Calculated properties

## Cu2ZnGeSe4 (space group Pmn21)
DFT (r2SCAN) results
cell volume per atom: 21.8 A^3/atom
measured: Cu2ZnGeSe4 (I-42m): volume = 21.73 Å³/atom (diffraction)

## rocksalt InN
GFN1-xTB (tight binding) results
cell volume per atom: 14.4 A^3/atom
measured: InN (P63mc): volume = 15.39 Å³/atom (diffraction)

## rhombohedral zinc tin bromide (ZnSnBr₆) (space group No. 148)
BLYP results
cell volume per atom: 32.0 A^3/atom

## monoclinic intermetallic AlNi (space group No. 12), +3% equibiaxial strain in (001)
DFT (PBEsol) results
cell volume per atom: 13.1 A^3/atom
measured: unstrained AlNi (Pm-3m): volume = 11.96 Å³/atom (diffraction)

## TiS2 (space group C2/m)
vdW-DF2 results
cell volume per atom: 23.7 A^3/atom
measured: TiS2 (P-3m1): volume = 18.96 Å³/atom (diffraction)

## MgLiP (space group P4/nmm)
hybrid DFT (HSE06) results
cell volume per atom: 15.8 A^3/atom

## trigonal Mo1 S1 Se5 Ti2 (space group No. 156)
r2SCAN+rVV10 results
cell volume per atom: 21.0 A^3/atom

## monoclinic Br1 Cl1 Cu2 I4 (space group No. 6)
PBEsol+D3 results
cell volume per atom: 28.6 A^3/atom

## orthorhombic As4 Be2 Ge1 Si1 (space group No. 42)
PET-OMAD-S (machine-learned potential) results
cell volume per atom: 19.2 A^3/atom

## IF5 (space group Cmc21), +1% biaxial strain in the (001) plane
r2SCAN+D3(BJ) results
cell volume per atom: 15.8 A^3/atom
measured: unstrained IF5 (C2/c): volume = 15.91 Å³/atom (diffraction)

## rhombohedral Cd3 S3 Se4 Zn4 (space group No. 160)
MACE-MPA-0 (machine-learned potential) results
cell volume per atom: 20.0 A^3/atom

## ScGe2SbTe5 (space group P3m1), at 3 GPa
rev-vdW-DF2 results
cell volume per atom: 27.5 A^3/atom

## 1T-SnSe₂ (space group No. 164), +0.75% equibiaxial strain in (10-10)
CHGNet 0.3.0+D3(BJ) (machine-learned potential) results
cell volume per atom: 24.6 A^3/atom
measured: unstrained SnSe2 (P-3m1): volume = 25.74 Å³/atom (diffraction)

## BaMnOsO6 (space group P312), -3% biaxial strain in the (0001) plane
DFT (PBEsol) results
remark: doubtful
cell volume per atom: 13.8 A^3/atom

## tetragonal CsPbBr₃
hybrid DFT (HSE06) results
cell volume per atom: 41.3 A^3/atom
measured: CsPbBr3 (Pnma): volume = 39.66 Å³/atom (293 K, diffraction)

## hexagonal intermetallic Y₃Au₂Cu₃ (space group No. 189)
SG4 results
cell volume per atom: 19.9 A^3/atom

## rhombohedral Mg3 Se2 Sn1 Te2 (space group No. 160), +1.2% equibiaxial strain in (11-20)
PET-MAD-S 1.6 (machine-learned potential) results
cell volume per atom: 25.4 A^3/atom

## trigonal cobalt aluminum silicide (Co₂AlSi₂) (space group No. 164), -2% equibiaxial strain in (0001)
DFT (r2SCAN) results
cell volume per atom: 11.7 A^3/atom

## tetragonal calcium iron nickel silicide (CaFeNiSi₂) (space group No. 119), -2% equibiaxial strain in (001)
DFT (PBEsol) results
cell volume per atom: 14.4 A^3/atom

## LaRuGa3 (space group I4mm)
DFT (r2SCAN) results
cell volume per atom: 19.7 A^3/atom

## Eu2SiN2O2 (space group P-3m1)
DFT (PBEsol) results
cell volume per atom: 15.6 A^3/atom

## tetragonal Fe5 Ge1 Si2 (space group No. 139)
DFT (PBEsol) results
cell volume per atom: 10.7 A^3/atom

## monoclinic intermetallic Ru₇Al₃ (space group No. 12), pressurized to 4 GPa
MACE-MPA-0 (machine-learned potential) results
cell volume per atom: 13.8 A^3/atom

## tetragonal platinum boride (Pt₂B) (space group No. 123)
BLYP results
cell volume per atom: 13.9 A^3/atom

## hexagonal intermetallic La₅ZnPb₃ (space group No. 193), +0.8% equibiaxial strain in (0001)
DFT (r2SCAN) results
cell volume per atom: 32.7 A^3/atom

## hexagonal intermetallic BaAu₂ (space group No. 191)
hybrid DFT (HSE06) results
cell volume per atom: 28.8 A^3/atom
measured: volume = 27.44 Å³/atom (diffraction)

## cubic zirconium niobium fluoride (ZrNbF₆) (space group No. 225)
DFT (r2SCAN) results
cell volume per atom: 18.0 A^3/atom

## rhombohedral Ga1 In1 S1 Se1 (space group No. 160), +0.8% equibiaxial strain in (0001)
CHGNet 0.3.0+D3(BJ) (machine-learned potential) results
cell volume per atom: 24.8 A^3/atom

## monoclinic titanium cadmium bromide (Ti₂CdBr₄) (space group No. 12)
rev-vdW-DF2 results
cell volume per atom: 28.2 A^3/atom

## Nb3GeO6 (space group P6322), +0.8% biaxial strain in the (0001) plane
DFT (r2SCAN) results
cell volume per atom: 13.4 A^3/atom

## tetragonal strontium rhodium phosphide (SrRh₄P₃) (space group No. 123)
BLYP results
cell volume per atom: 18.1 A^3/atom

## YbPdAs (space group P-62m), at 6 GPa
DFT (PBEsol) results
remark: doubtful: the pseudopotential, basis or grid may have caused an error
cell volume per atom: 17.4 A^3/atom